SrPbPBr (space group Pmm2)
functional: PBEsol
formation energy: -0.78 eV per atom

InAuS2 (space group P3m1)
functional: PET-MAD-S 1.6 (machine-learned potential)
bulk modulus: 48 GPa

Zr2VCN2 (space group Immm)
functional: PBE
density: 6.666 g/cm³
mean distance to the nearest neighbour: 2.218 Å
lattice constant a: 3.212 Å
lattice constant b: 4.436 Å
lattice constant c: 9.561 Å
mean distance from the V site to its 6 nearest neighbours: 2.225 Å

γ-TaNO, +1.6% uniaxial strain parallel to [100]
functional: PBEsol
calculated band gap: 2.24 eV
observed: unstrained TaNO (C2/m): optical gap 2.15 eV (roughly, at an unstated temperature)

CoIrSi4 (space group P4/mmm)
functional: optB88-vdW
density of states within about 0.2 eV of the Fermi level: 0.363 states/eV per atom

Ga2Al2PSb3 (space group Amm2), at 1 gigapascals
functional: HSE06@PBE
calculated band gap: 0.84 eV

TaBiSn2O6 (space group R-3)
functional: PBE
formation energy: -1.71 eV per atom

SnZrO4 (space group C2), +1% equibiaxial strain in (001)
functional: LDA
mean electron effective mass: 0.74 electron masses